Calculations on Sc2CuAgO4 (space group C2/m) (at 3 GPa) with PET-MAD-S 1.6 (machine-learned potential) yield an atomic volume of 12.9 Å³ per atom. Calculations on La<sub>2</sub>MoN<sub>6</sub>W (space group R3) with GGA-PBEsol yield a lowest photon energy hν with α ≥ 10 μm⁻¹ of 1.594 eV, an optical reflectance for 589 nm light of 47.27 %, an optical constant n at 589 nm of 4.429, a k (589 nm) of 2.030, an optical constant n at 193 nm of 2.248 and a k (193 nm) of 1.455. With r2SCAN+rVV10, we obtain for Pb₃SSeTe (space group No. 12) (under biaxial strain of +2.4% in the (100) plane) an elastic strain energy of 6.712 meV/atom and a mean in-plane normal stress in the tension-positive convention of 1.462 GPa. Calculations on Mg<sub>2</sub>O<sub>8</sub>Si<sub>2</sub>Sn (space group C2/m) (at the lattice parameters of Mg<sub>2</sub>SnGe<sub>2</sub>O<sub>8</sub>) with r²SCAN yield a calculated electronic band gap of 3.73 eV. Calculations on CuGaSe<sub>3</sub>Zn (space group Cm) (Cm chemical order, 57% hetero-pairs) with PET-OMat-S (machine-learned potential) yield an E<sub>form</sub> of -0.52 eV per atom. Calculations on tetragonal scheelite BiO<sub>4</sub>V with r2SCAN+SOC yield an atomic volume of 12.7 Å³ per atom. In experiments on BiO4V (Pbcn), the volume is 13.51 Å³/atom (diffraction). With LDA, we obtain for IrPtRh<sub>6</sub> (space group P4/mmm) a DOS near E<sub>F</sub> (about ±0.2 eV) of 1.294 states/eV per atom. Calculations on F<sub>6</sub>In<sub>2</sub>V (space group C2/m) (spin-polarized, FM) with BLYP yield a net spin moment of 0.11 μB/atom. With LDA, we obtain for O<sub>4</sub>PtTi (space group C2/m) (remark: doubtful) a conduction-band effective mass of 2.36 mₑ. With HSE, we obtain for MgAl2PbO6 (space group R3) a calculated minimum direct energy gap of 3.131 eV and a hole effective mass (harmonic mean over directions) of 2.742 mₑ. With HSE, we obtain for pyrite N<sub>2</sub>Pt ([001] axis strained by +1.5%, remaining dimensions unchanged) (remark: doubtful) a hole effective mass (harmonic mean over directions) of 0.273 mₑ. With r2SCAN+rVV10, we obtain for CoMgMnPt (space group P-42m) ((100) in-plane biaxial strain of -1%) a DOS near E<sub>F</sub> (about ±0.4 eV) of 0.627 states/eV per atom, a spin polarization P close to the Fermi level of -37.42 % and a largest atomic spin magnetic moment of 3.721 μ_B. Calculations on Fe<sub>2</sub>P<sub>4</sub>RhRu (space group Pm) with PBEsol+DMFT yield a calculated electronic band gap of 0.00 eV. With rVV10, we obtain for C<sub>28</sub>H<sub>16</sub>N<sub>2</sub> (space group C2/c) (remark: doubtful) a unit-cell edge length c of 7.124 Å. In experiments on it, a = 11.053, b = 23.965, c = 7.263 Å (190 K, on the paper's own axes). Calculations on Mn4PdPt (space group Amm2) with GGA-PBEsol (remark: doubtful) yield an atomic volume of 12.6 Å³ per atom. Calculations on Ni<sub>3</sub>PdSc<sub>4</sub> (space group R-3m) with SOGGA yield an E<sub>form</sub> of -0.56 eV per atom. Calculations on ReTe2 (space group P-6m2) with rev-vdW-DF2 (remark: doubtful: two programs disagree under rev-vdW-DF2) yield an E<sub>form</sub> of 0.23 eV per atom. With GGA-PBEsol, we obtain for AgNi<sub>2</sub>Sn<sub>4</sub> (space group R-3m) an E<sub>form</sub> of -0.21 eV per atom. With optPBE-vdW, we obtain for SeTe<sub>4</sub>Zn<sub>5</sub> (space group I-4) a hole effective mass (harmonic mean over directions) of 0.175 mₑ and a median optical excitation energy of 4.179 eV. Calculations on AuCoSn<sub>2</sub> (space group P-3m1) with GGA-PBEsol yield an atomic volume of 18.9 Å³ per atom. With WC, we obtain for Hf<sub>2</sub>N<sub>4</sub>TiZr (space group C2/m) ([100] axis strained uniaxially by -1%) a DOS near E<sub>F</sub> (about ±0.2 eV) of 0.368 states/eV per atom. With AM05, we obtain for Zr2In2C (space group R-3m) (remark: doubtful: it includes the strain energy of another functional's geometry) an E<sub>form</sub> of -0.58 eV per atom. Calculations on Co<sub>2</sub>GaMn<sub>4</sub>Si (space group P-4m2) ((001)-plane biaxial strain: +2.4%, cell clamped out of plane) with PBEsol+DMFT yield a max. long-lived d moment (PM state) of 2.868 μ_B and a largest instantaneous d-electron local moment of 3.183 μ_B. Calculations on AuF<sub>6</sub>I (space group Fm-3m) with optB88-vdW (remark: without LO-TO splitting) yield a top zone-centre optical mode of 425 cm⁻¹.